Simulation summary

When Sn2 V1 (Fddd) is measured, the volume is 20.24 Å³/atom (diffraction).
Q: What does DFT-PBE give for Sn2 V1 (Fddd, orthorhombic)?
A: The volume is 20.5 Å³ per atom.

Task: estimate the DFT-PBE result for As3 In4 Sb1 (P-43m, cubic).
Answer: volume 31.3 Å³ per atom

In the lab, CoPt (P4/mmm) at ambient pressure shows a volume of 13.34 Å³/atom (diffraction).
Task: estimate the MEAM (force field) result for L10 CoPt (at p = 1.5 GPa).
Answer: volume 13.4 Å³ per atom

Q: What does PET-OMat-S+D3(BJ) (machine-learned potential) give for Al2 As3 Ga4 P3 (P3m1, trigonal)?
A: The volume is 21.5 Å³ per atom.

As measured, unstrained BaAg2SnSe4 (I222) has a volume of 27.81 Å³/atom (298 K, diffraction).
Q: What does DFT-PBE give for BaAg2SnSe4 (I222) (+1.5% uniaxial strain along [001])?
A: The volume is 29.7 Å³ per atom.

Task: estimate the PBE+U result for As7 Gd5 Ni6 Pd3 (P-6, hexagonal).
Answer: volume 17.5 Å³ per atom

Task: estimate the MACE-MPA-0+D3(BJ) (machine-learned potential) result for In1 N6 Sc4 Y1 (C2/m, monoclinic).
Answer: volume 11.9 Å³ per atom

Q: What does GFN1-xTB (tight binding) give for C1 Ge3 Si2 (Imm2, orthorhombic) (at p = 5 GPa)?
A: The volume is 18.2 Å³ per atom.